Relaxed structures from a DFT study of Ca on Cd's site in CdS (P63mc)

They can include metastable forms and reference structures, such as a clean host or a free molecule. Learned potentials proposed many of the starting structures, and made any amorphous part.

A periodic cell (CaCd23S24), relaxed in r2SCAN+rVV10:
48
Lattice="8.2872 0 -6.7361 -4.1436 7.1769 -6.7361 4.1436 7.1769 6.7361" pbc="T T T"
Cd 4.153 4.791 -10.107
Cd 2.073 8.376 -10.089
S 4.148 4.774 -7.572
S 2.088 8.355 -7.562
S 6.213 8.393 -7.559
Cd 2.077 5.967 -6.746
Cd 6.189 6.014 -6.728
Cd 0.036 9.553 -6.731
Cd 4.14 9.566 -6.744
Cd 6.183 13.116 -6.73
S 4.165 2.403 -4.225
S -2.078 5.992 -4.225
S 2.093 5.997 -4.213
S 6.224 5.985 -4.194
S 0.008 9.569 -4.196
S 4.151 9.574 -4.208
S 8.281 9.58 -4.21
S 6.222 13.164 -4.196
S 8.298 2.397 -4.12
Cd 0.007 4.828 -3.403
Cd 4.151 4.786 -3.374
Cd -2.056 8.367 -3.351
Cd 2.086 8.384 -3.372
Cd 6.217 8.379 -3.375
Cd 4.153 11.96 -3.377
Cd 8.3 4.799 -3.349
S 2.183 1.126 -0.88
S -0.013 4.919 -0.881
S 10.233 8.293 -0.883
S 4.123 4.765 -0.839
S 8.254 4.772 -0.822
S 2.077 8.406 -0.834
S 6.17 8.353 -0.837
S 4.165 11.934 -0.839
S -0.012 11.966 -0.837
Ca -0.01 2.39 -0.054
Cd 2.079 6.018 -0.023
Cd 6.185 5.965 -0.008
Cd -0.002 9.576 -0.006
Cd 4.14 9.568 0.037
Cd 8.234 9.55 -0.023
Cd 2.092 13.115 -0.024
S 2.078 5.972 2.511
S 6.219 5.966 2.526
S 4.153 9.575 2.578
Cd 2.052 8.358 3.334
Cd 6.26 8.358 3.334
Cd 4.145 4.785 3.362

A periodic cell (CaCd23S24, charge +2), relaxed in r2SCAN+rVV10:
48
Lattice="8.2872 0 -6.7361 -4.1436 7.1769 -6.7361 4.1436 7.1769 6.7361" pbc="T T T"
Cd 2.068 8.327 -10.107
Cd 6.183 8.31 -9.988
S 4.159 4.791 -7.57
S 2.112 8.385 -7.58
S 6.182 8.394 -7.486
Cd 4.166 9.677 -6.771
Cd 2.09 6.026 -6.728
Cd 6.159 6.042 -6.666
Cd 6.381 13.007 -6.685
Cd 8.311 9.353 -6.586
Cd 0.416 9.797 -6.554
Cd 3.663 2.638 -6.51
S -2.128 6.016 -4.262
S 2.121 6.001 -4.224
S 6.22 5.959 -4.157
S -0.062 9.494 -4.178
S 4.141 9.598 -4.23
S 6.266 13.149 -4.191
S 4.09 2.336 -4.092
S 8.374 9.492 -4.062
S 8.276 2.465 -3.837
Cd -0.011 4.899 -3.479
Cd 4.145 4.783 -3.378
Cd 2.094 8.38 -3.394
Cd 6.197 8.38 -3.442
Cd 8.321 11.916 -3.373
Cd 4.158 11.986 -3.437
Cd -0.028 11.896 -3.348
Cd 8.296 4.91 -3.199
S 1.102 0.812 -1.09
S -0.034 5.131 -0.982
S 11.423 8.071 -1.049
S 4.087 4.79 -0.851
S 2.113 8.422 -0.878
S 6.173 8.371 -0.893
S 4.147 12.116 -0.906
S -0.023 11.653 -0.847
S 8.306 4.948 -0.704
Cd 4.125 9.704 -0.176
Cd 6.145 6.024 0.011
Cd 2.081 6.092 -0.021
Cd 1.956 12.911 -0.011
Ca 0.225 2.9 0.34
S 4.165 9.716 2.358
S 2.078 5.921 2.502
S 6.165 5.911 2.52
Cd 2.251 8.337 3.19
Cd 6.068 8.322 3.171

A periodic cell (CaCd47S48), relaxed in r2SCAN+rVV10:
96
Lattice="0 0 13.4722 12.4308 7.1769 0 0 14.3539 0" pbc="T T T"
Cd 4.134 9.566 0.001
Cd 10.328 13.204 0
Cd 4.188 16.728 -0.001
Cd 8.277 16.742 0.006
Cd 10.314 20.286 -0.001
S 2.068 5.983 2.528
S 6.214 5.979 2.527
S 10.356 5.984 2.535
S 4.144 9.57 2.532
S 8.289 9.563 2.526
S 2.073 13.161 2.526
S 6.217 13.155 2.528
S 10.36 13.157 2.536
S 4.144 16.741 2.536
S 8.287 16.747 2.538
S 12.429 16.749 2.528
S 0.003 2.395 2.619
Cd 0.003 4.799 3.398
Cd 4.14 4.785 3.354
Cd 8.283 4.785 3.361
Cd 2.07 8.376 3.354
Cd 6.215 8.371 3.355
Cd 10.352 8.372 3.396
Cd 0.001 11.965 3.355
Cd 4.143 11.963 3.354
Cd 8.287 11.954 3.356
Cd 2.081 15.542 3.397
Cd 6.219 15.545 3.361
Cd 10.36 15.553 3.362
S 0.001 4.79 5.934
S 4.142 4.786 5.888
S 8.28 4.782 5.896
S 2.068 8.379 5.889
S 6.211 8.37 5.89
S 10.355 8.373 5.932
S 0 11.961 5.89
S 4.146 11.962 5.889
S 8.284 11.96 5.89
S 2.075 15.547 5.933
S 6.22 15.545 5.896
S 10.359 15.556 5.896
Cd 2.081 5.991 6.723
Cd 6.211 5.98 6.723
Cd -0.001 9.573 6.724
Cd 4.143 9.57 6.715
Cd 8.275 9.572 6.723
Cd 2.074 13.146 6.723
Cd 6.216 13.154 6.724
Cd 10.348 13.165 6.721
Cd 8.286 16.746 6.726
Cd 4.155 16.751 6.72
Cd 10.356 20.324 6.719
Cd 0 2.393 6.762
S 4.144 9.57 9.249
S 0.002 2.394 9.31
S 2.091 5.991 9.256
S 6.215 5.978 9.259
S 8.271 9.579 9.255
S 2.069 13.138 9.255
S 6.217 13.157 9.261
S 10.339 13.168 9.252
S 8.288 16.746 9.261
S 12.427 16.747 9.26
S 4.164 16.757 9.253
S 10.359 20.315 9.25
Cd -0.001 4.828 10.062
Cd 4.148 4.785 10.105
Cd 8.283 4.782 10.093
Cd 2.072 8.384 10.086
Cd 6.208 8.369 10.085
Cd 10.329 8.353 10.062
Cd 4.149 11.957 10.086
Cd 8.284 11.962 10.103
Cd 2.11 15.532 10.062
Cd 6.223 15.546 10.094
Cd 10.357 15.555 10.095
Cd 12.427 19.135 10.101
S 4.121 4.77 12.643
S 10.222 8.291 12.587
S 2.065 8.41 12.621
S 6.168 8.35 12.621
S 4.167 11.934 12.621
S 8.289 11.949 12.642
S 12.42 12.109 12.588
S 2.192 15.471 12.588
S 6.242 15.529 12.628
S 10.344 15.582 12.629
S 8.247 19.111 12.628
S 12.42 19.145 12.64
Ca 12.421 9.566 13.403
Cd 2.081 6.031 13.459
Cd 6.193 5.967 13.464
Cd 8.22 9.55 13.458
Cd 2.097 13.108 13.458
Cd 6.218 13.146 13.466
Cd 12.42 16.753 13.466

A periodic cell (CaCd23S24), relaxed in HSE06:
48
Lattice="8.2872 0 -6.7361 -4.1436 7.1769 -6.7361 4.1436 7.1769 6.7361" pbc="T T T"
Cd 4.153 4.791 -10.107
Cd 2.073 8.376 -10.089
S 4.148 4.774 -7.572
S 2.088 8.355 -7.562
S 6.213 8.393 -7.559
Cd 2.077 5.967 -6.746
Cd 6.189 6.014 -6.728
Cd 0.036 9.553 -6.731
Cd 4.14 9.566 -6.744
Cd 6.183 13.116 -6.73
S 4.165 2.403 -4.225
S -2.078 5.992 -4.225
S 2.093 5.997 -4.213
S 6.224 5.985 -4.194
S 0.008 9.569 -4.196
S 4.151 9.574 -4.208
S 8.281 9.58 -4.21
S 6.222 13.164 -4.196
S 8.298 2.397 -4.12
Cd 0.007 4.828 -3.403
Cd 4.151 4.786 -3.374
Cd -2.056 8.367 -3.351
Cd 2.086 8.384 -3.372
Cd 6.217 8.379 -3.375
Cd 4.153 11.96 -3.377
Cd 8.3 4.799 -3.349
S 2.183 1.126 -0.88
S -0.013 4.919 -0.881
S 10.233 8.293 -0.883
S 4.123 4.765 -0.839
S 8.254 4.772 -0.822
S 2.077 8.406 -0.834
S 6.17 8.353 -0.837
S 4.165 11.934 -0.839
S -0.012 11.966 -0.837
Ca -0.01 2.39 -0.054
Cd 2.079 6.018 -0.023
Cd 6.185 5.965 -0.008
Cd -0.002 9.576 -0.006
Cd 4.14 9.568 0.037
Cd 8.234 9.55 -0.023
Cd 2.092 13.115 -0.024
S 2.078 5.972 2.511
S 6.219 5.966 2.526
S 4.153 9.575 2.578
Cd 2.052 8.358 3.334
Cd 6.26 8.358 3.334
Cd 4.145 4.785 3.362

A periodic cell (CaCd23S24, charge +2), relaxed in HSE06:
48
Lattice="8.2872 0 -6.7361 -4.1436 7.1769 -6.7361 4.1436 7.1769 6.7361" pbc="T T T"
Cd 2.066 8.333 -10.108
Cd 6.183 8.31 -9.991
S 4.151 4.787 -7.561
S 2.115 8.393 -7.578
S 6.184 8.388 -7.487
Cd 4.171 9.677 -6.766
Cd 2.082 6.029 -6.733
Cd 6.16 6.034 -6.669
Cd 6.377 13.013 -6.68
Cd 8.309 9.379 -6.603
Cd 0.42 9.793 -6.557
Cd 3.668 2.633 -6.516
S -2.124 6.006 -4.256
S 2.117 5.996 -4.23
S 6.215 5.956 -4.158
S -0.059 9.495 -4.19
S 4.139 9.599 -4.221
S 6.269 13.151 -4.188
S 4.085 2.337 -4.106
S 8.374 9.486 -4.077
S 8.275 2.467 -3.848
Cd -0.008 4.89 -3.47
Cd 4.139 4.78 -3.373
Cd 2.09 8.375 -3.395
Cd 6.195 8.378 -3.433
Cd 8.322 11.909 -3.37
Cd 4.152 11.993 -3.442
Cd -0.029 11.89 -3.35
Cd 8.295 4.91 -3.2
S 1.102 0.81 -1.098
S -0.026 5.118 -0.969
S 11.431 8.068 -1.048
S 2.111 8.427 -0.876
S 6.17 8.377 -0.88
S 4.141 12.105 -0.907
S 4.094 4.785 -0.842
S -0.02 11.692 -0.848
S 8.307 4.944 -0.709
Cd 4.124 9.701 -0.164
Cd 6.148 6.028 0.013
Cd 2.087 6.097 -0.024
Cd 1.962 12.918 -0.007
Ca 0.232 2.889 0.335
S 4.166 9.707 2.368
S 2.081 5.927 2.503
S 6.155 5.918 2.52
Cd 2.252 8.338 3.193
Cd 6.069 8.323 3.166

A periodic cell (CaCd23S24, charge +2), relaxed in DD-RSH-CAM:
48
Lattice="8.2872 0 -6.7361 -4.1436 7.1769 -6.7361 4.1436 7.1769 6.7361" pbc="T T T"
Cd 2.068 8.334 -10.108
Cd 6.182 8.31 -9.989
S 4.152 4.785 -7.562
S 2.116 8.394 -7.579
S 6.184 8.388 -7.484
Cd 4.171 9.678 -6.769
Cd 2.084 6.031 -6.734
Cd 6.159 6.033 -6.67
Cd 6.379 13.017 -6.68
Cd 8.309 9.378 -6.6
Cd 0.409 9.784 -6.562
Cd 3.682 2.626 -6.519
S -2.124 6.008 -4.257
S 2.117 5.994 -4.23
S 6.217 5.954 -4.158
S -0.063 9.494 -4.191
S 4.137 9.599 -4.223
S 6.271 13.151 -4.188
S 4.086 2.335 -4.104
S 8.375 9.484 -4.072
S 8.276 2.47 -3.855
Cd -0.009 4.89 -3.469
Cd 4.14 4.778 -3.372
Cd 2.086 8.375 -3.397
Cd 6.194 8.377 -3.434
Cd 8.322 11.909 -3.37
Cd 4.152 11.994 -3.444
Cd -0.031 11.889 -3.349
Cd 8.296 4.911 -3.195
S 1.097 0.816 -1.094
S -0.026 5.109 -0.964
S 11.435 8.075 -1.045
S 2.111 8.429 -0.876
S 6.172 8.379 -0.881
S 4.142 12.109 -0.908
S 4.091 4.782 -0.842
S -0.021 11.69 -0.846
S 8.307 4.949 -0.703
Cd 4.124 9.703 -0.168
Cd 6.144 6.029 0.012
Cd 2.088 6.099 -0.026
Cd 1.961 12.921 -0.008
Ca 0.231 2.888 0.335
S 4.168 9.707 2.365
S 2.079 5.925 2.501
S 6.153 5.918 2.52
Cd 2.255 8.337 3.194
Cd 6.068 8.323 3.169

A periodic cell (CaCd23S24), relaxed in DD-RSH-CAM:
48
Lattice="8.2872 0 -6.7361 -4.1436 7.1769 -6.7361 4.1436 7.1769 6.7361" pbc="T T T"
Cd 4.153 4.791 -10.107
Cd 2.073 8.376 -10.089
S 4.148 4.774 -7.572
S 2.088 8.355 -7.562
S 6.213 8.393 -7.559
Cd 2.077 5.967 -6.746
Cd 6.189 6.014 -6.728
Cd 0.036 9.553 -6.731
Cd 4.14 9.566 -6.744
Cd 6.183 13.116 -6.73
S 4.165 2.403 -4.225
S -2.078 5.992 -4.225
S 2.093 5.997 -4.213
S 6.224 5.985 -4.194
S 0.008 9.569 -4.196
S 4.151 9.574 -4.208
S 8.281 9.58 -4.21
S 6.222 13.164 -4.196
S 8.298 2.397 -4.12
Cd 0.007 4.828 -3.403
Cd 4.151 4.786 -3.374
Cd -2.056 8.367 -3.351
Cd 2.086 8.384 -3.372
Cd 6.217 8.379 -3.375
Cd 4.153 11.96 -3.377
Cd 8.3 4.799 -3.349
S 2.183 1.126 -0.88
S -0.013 4.919 -0.881
S 10.233 8.293 -0.883
S 4.123 4.765 -0.839
S 8.254 4.772 -0.822
S 2.077 8.406 -0.834
S 6.17 8.353 -0.837
S 4.165 11.934 -0.839
S -0.012 11.966 -0.837
Ca -0.01 2.39 -0.054
Cd 2.079 6.018 -0.023
Cd 6.185 5.965 -0.008
Cd -0.002 9.576 -0.006
Cd 4.14 9.568 0.037
Cd 8.234 9.55 -0.023
Cd 2.092 13.115 -0.024
S 2.078 5.972 2.511
S 6.219 5.966 2.526
S 4.153 9.575 2.578
Cd 2.052 8.358 3.334
Cd 6.26 8.358 3.334
Cd 4.145 4.785 3.362
